Simulation summary

HfCoNiGa (F$\bar{4}$3m), Al substituting for Ga, 1/8 substitution / GGA-PBEsol (remark: doubtful) / spin polarisation near the Fermi level -1.26 %
NbNiSi (Imma), neutral vacancy on the Ni sublattice, 36-site supercell, all Δμ = 0 relative to the elemental phases / GGA-PBEsol / formation energy 2.31 eV
Sr2ScTaO6 (C2/m), Ca substituting for Sr, 1 in 6 / HSE / lattice constant a 9.799 Å / lattice constant b 5.688 Å / lattice constant c 5.690 Å / mean distance from the doped site to its 5 nearest neighbours 2.460 Å / change in volume per atom -0.977 %
lanthanum niobate (I4$_{1}$/a) / LAK / calculated band gap 4.77 eV [measured: LaNbO4 (C2/c): optical gap 4.35 eV (from a fit that allows for excitons, at an unstated temperature, by diffuse reflectance, on a powder)]
Nb5W2 (I4/mmm), (100) surface, 6.4 Å film / GGA-PBEsol / surface energy 3.25 J/m2
CsAuS$_{2}$ (P4/mbm) / GGA-PBEsol / volume 28.6 Å³/atom
Sn2AsTe (R-3m), (11-20) surface, 4.2 Å film / GGA-PBEsol / work function 4.63 eV
ZrIrSi (100) surface (Pnma), 6.5 Å thick film / r²SCAN / density of states within about 0.2 eV of the Fermi level 0.720 states/eV per atom